Computed values

sillenite-type TiBi12O20 | B3LYP | computed bandgap energy: 4.09 eV; vs experiment: band gap 3.1 eV (optical absorption edge)
Bi4GeTe7 [#164] | revTPSS | computed bandgap energy: 0.63 eV; vs experiment: band gap 0.21 eV (electrical resistivity)
CdYCsSe3 [#63] | PBE0 | computed bandgap energy: 3.75 eV; vs experiment: optical gap 2.54 eV (for light along the 11.1 Å axis, at an unstated temperature, by optical absorption, on a single crystal)
ZnWO4 [P2/c], on the r2SCAN structure | HSE06 | computed bandgap energy: 4.39 eV
iridium diselenide (IrSe2) [#62] | HSE06, corrected for spin-orbit coupling | computed bandgap energy: 0.77 eV; vs experiment: optical gap 1.0 eV (orthorhombic, polycrystal, p-type, approximate value)
ZnHo2BaO5 [#62] | r2SCANh (remark: 4f levels left out) | computed bandgap energy: 4.51 eV
mixed-valence perovskite AuCsCl3, structure from r2SCAN with the rVV10 vdW correction | TASK | computed bandgap energy: 0.62 eV
CASN (CaAlSiN3) [#9], r2SCAN-optimized structure | LAK | computed bandgap energy: 4.03 eV; vs experiment: CaAlSiN3 (orthorhombic, Cmc21): band gap 4.91 eV
wurtzite magnesium telluride, structure from r2SCAN with the rVV10 vdW correction | r2SCANh | computed bandgap energy: 3.69 eV; vs experiment: band gap 3.49 eV (β, wurtzite, direct)
russellite bismuth tungstate | r2SCAN0 | computed bandgap energy: 4.48 eV
CsCl-type cesium iodide [#221], structure from r2SCAN with the rVV10 vdW correction | DD-RSH-CAM with spin-orbit coupling | computed bandgap energy: 6.09 eV; vs experiment: band gap 6.2 eV
antifluorite lithium oxide, r2SCAN-optimized structure | B3LYP | computed bandgap energy: 7.23 eV; vs experiment: band gap 8.0 eV (single crystal)
triclinic copper tungstate, r2SCAN-optimized structure | r2SCANh | computed bandgap energy: 2.74 eV; vs experiment: optical gap 2.3 eV (from a fit that assumes an indirect gap, at room temperature, by optical absorption, on a single crystal)
beta-selenium tetrachloride | LDA | computed bandgap energy: 2.66 eV
monoclinic potassium hexafluoroyttrate | PBE0 | computed bandgap energy: 9.39 eV
half-Heusler SnPtTi | B3LYP | computed bandgap energy: 1.77 eV